First-principles data

* Pt3In2 (P63/mmc), Ga substituting for Pt, 1 in 24: optB88-vdW density of states within about 0.4 eV of the Fermi energy 0.269 states/eV per atom
* Y5AuTe4 (I4/m), (001) surface, 12.1 Å film: r2SCAN vacuum work function 3.21 eV
* YHg₃ (P6₃/mmc, hexagonal), (0001) face, 9.7 Å film: TM (remark: doubtful: it includes the strain energy of another functional's geometry) surface energy σ 0.99 J/m²
* Y₃RhPd₂InSn₂ (Amm2, orthorhombic), (0 1 0) face, 6.6 Å film: SOGGA vacuum work function 3.42 eV
* BeP2 (P41212), (001) surface, 12.7 Å film: HSE06 mean nearest-neighbor separation 2.134 Å, film thickness t from the outermost nuclear positions 11.31 Å, shortest interatomic distance d_min 2.102 Å
* VO (vanadium monoxide) (P4/nmm, tetragonal), (1 0 0) face, 7.0 Å film: HISS density of states within about 0.2 eV of the Fermi energy 0.246 states/eV per atom
* CsPdC2N2Br (I4/mmm): PBEsol (remark: doubtful) effective mass of electrons 0.94 m_0
* In₃GaAl₃P₇ (Imm2, orthorhombic), neutral indium antisite on the aluminum site (site 1 of 3), 28-atom cell: r2SCAN+D4 calculated largest gap near EF 1.791 eV, calculated gap between the highest occupied and lowest unoccupied levels 1.791 eV
* LaMnRuP₂ (I-4m2, tetragonal), (1 0 0) face, 4.0 Å film: PBEsol vacuum work function 3.80 eV
* LiAgMn₂Zr₂S₈ (Imm2, orthorhombic): HSE06 (remark: not the ground state; doubtful: it includes the strain energy of another functional's geometry) mixing enthalpy with respect to Imma LiMnZrS₄ and Imma AgMnZrS₄ -0.504 meV/atom
* HfTiSi2O8 (Immm), (001) surface, 9.6 Å film: TASK E_vac − E_CBM 5.31 eV
* Zn₃CdSe₈ (R-3, rhombohedral): PBEsol (remark: doubtful) static dielectric constant κ 23.3
* Mn2IrN (P-6m2), Co substituting for Mn, 1 in 18: SevenNet-l3i5 (machine-learned potential) energy of substitution -0.07 eV
* DyNiSb2 (P4/nmm), Mn substituting for Ni, 25% Mn: PBEsol+DMFT highest long-lived on-site d-electron moment in the paramagnetic (PM) phase 2.972 μB, instantaneous d-shell moment (maximum over sites) 3.228 μB
* cubic perovskite BaNbO₃, niobium-site lithium, 1 in 8: PBEsol energy of substitution 0.07 eV
* α-cristobalite SiO2 (P41212): PBEsol mean atomic volume 14.8 Å³ per atom [experiment: volume = 14.27 Å³/atom (296 K, diffraction)]
* Bi₃Te₂Se (P-3m1, trigonal), neutral tellurium antisite on the selenium site, 36-atom cell, from the pure elements: HSE06 (remark: doubtful: it includes the strain energy of another functional's geometry) E_form 0.42 eV
* Ru₃Ir₂Ni (P3m1, trigonal), (11-20) face, 4.0 Å film: PBEsol surface energy σ 3.38 J/m²
* Zr₂N₂Te (P6₃/mmc, hexagonal), (11-20) face, 5.5 Å film: r2SCAN+SOC (remark: doubtful: it includes the strain energy of another functional's geometry) surface energy σ 1.05 J/m²
* Ga₄SnSb₂Te (I-42m, tetragonal), tellurium-site phosphorus, 1 in 4: r2SCAN energy of substitution 0.39 eV
* BeTe (beryllium telluride) (P4₂/mnm, tetragonal), tellurium-site iodine, 1 in 16: OFR2 energy of substitution 1.89 eV
* Ba₂SrCaS₄ (P2/m, monoclinic), sulfur-site arsenic (next to 3 Ba, 1 Ca and 2 Sr), 1 in 16: RS-DDH net spin magnetisation per cell 1 μB
* Sr₃LaTaAl₃O₁₂ (Amm2, orthorhombic): HSE06 density of states within about 0.4 eV of the Fermi energy 0.308 states/eV per atom
* Co₂Pd₂Ni₃ (R3m, rhombohedral), (11-20) face, 5.1 Å film: r2SCAN spin polarisation near the Fermi level -55.13 %, maximum site-projected spin moment 2.186 μB
* In₅GaAsSb₅ (P3m1, trigonal), arsenic-site selenium, 1 in 4: PET-OMat-S+D3(BJ) (machine-learned potential) energy of substitution -0.46 eV
* K₂Li₂SeTe (P4mm, tetragonal): DD-r2SCANH calculated largest gap near EF 4.272 eV, calculated gap between the highest occupied and lowest unoccupied levels 4.272 eV
* MgPtAl₅ (P4/mmm, tetragonal): AM05 density of states within about 0.4 eV of the Fermi energy 0.340 states/eV per atom
* LaScTl₂Se₄ (P2/m, monoclinic): HSE06 calculated largest gap near EF 1.472 eV, calculated gap between the highest occupied and lowest unoccupied levels 1.472 eV
* CdZn₄SeTe₄ (R3m, rhombohedral): Stillinger-Weber (force field) minimum optical phonon frequency ω_min at the Γ point (imaginary modes negative) 34.49 1/cm
* Co₂FeAl (Fm-3m, cubic), aluminum-site arsenic, 1 in 8: r2SCAN density of states within about 0.4 eV of the Fermi energy 0.241 states/eV per atom, spin polarisation near the Fermi level 46.32 %, net spin magnetisation per cell 42 μB, maximum site-projected spin moment 2.955 μB
* AgCuHgGeSe₄ (I-4, tetragonal), mercury-site cadmium, 1 in 4: LDA (remark: doubtful: it includes the strain energy of another functional's geometry) energy of substitution -0.61 eV
* Ru₂Al₃Ga (C2, monoclinic): PET-OMat-S+D3(BJ) (machine-learned potential) G_Hill 95.89 GPa, Hill Young's modulus EH 243.6 GPa, maximum zone-centre phonon frequency ω_max of the modelled cell 452.4 1/cm, mixing enthalpy with respect to Fddd RuAl₂ and Fddd RuGa₂ -4.333 meV/atom, Poisson's ratio from the Hill-averaged bulk and shear moduli 0.270, longitudinal acoustic velocity (polycrystalline average) 6.534 km/s